Computed values

C14H12F12I2N2 [P-1, triclinic], under 6 GPa by HSE06+D3(BJ) (remark: doubtful) => conduction-band effective mass 5.30 mₑ
GaInP2 [P3m1, trigonal], biaxial ε∥ = -3%, (0001) plane by DFT-PBEsol => conduction-band effective mass 0.10 mₑ [experiment: GaInP2 (alloy, F-43m): electron mass = 0.092 m_e (film, optically detected cyclotron resonance)]